| compound | space group | system | measured | functional | remark | calculated band gap [eV] |
|---|---|---|---|---|---|---|
| orthorhombic Rb2K3AgO2Te | Pmm2 | - | - | hybrid DFT (HSE06) | - | 2.57 |
| SnHfSiGeO7 | P1 | - | - | hybrid DFT (HSE06) | - | 4.12 |
| cubic vanadium cobalt germanide VCoGe | F-43m | - | - | CAM-B3LYP | - | 4.11 |
| Mn2PdGe | P4/mmm | - | - | HSE03 | - | 0.00 |
| tetragonal Sr-In compound SrIn2 | P4/nmm | - | - | hybrid DFT (HSE06) | - | 0.00 |
| tetragonal potassium tantalum arsenide KTaAs2 | I-42d | -0.8% (001) biaxial strain | - | DFT-PBEsol | - | 0.60 |
| SrGe2Br3Cl3 | Cm | - | - | r2SCAN+rVV10 | doubtful: the cells may differ in a second way, such as a distortion that only some of them made, so their differences needn't come from the stated change | 2.78 |
| tetragonal ordered In0.4Ga0.6N | I-4m2 | under an applied pressure of 2 GPa | In0.4Ga0.6N (alloy, P63mc): band gap 2.05 eV (film, optical transmission) | r2SCAN50+SOC | - | 4.48 |
| tetragonal magnesium tantalum oxide Mg4TaO5 | I4/m | - | - | LDA+SOC | - | 0.00 |
| K2SrSnTe4 | I-42m | -1.5% uniaxial strain along [100] | - | EV93 | - | 1.29 |
| tetragonal CuSbAs2 | I-42d | - | - | HISS | doubtful | 0.32 |
| tetragonal yttrium platinum phosphide YPt3P | I4mm | - | - | WC | - | 0.00 |
| Al6PAs4Sb | Pmm2 | - | - | MN12-SX | - | 1.70 |
| rhombohedral Mg3Zn2S3Se2 | R3m | under an applied pressure of 2 GPa | - | hybrid DFT (HSE06) | - | 3.27 |
| NbTaW | Imma | - | - | hybrid DFT (HSE06) | - | 0.00 |
| monoclinic Rb2HOBr | P21/m | ε_[001] = -0.5%, uniaxial | - | DSH | - | 7.58 |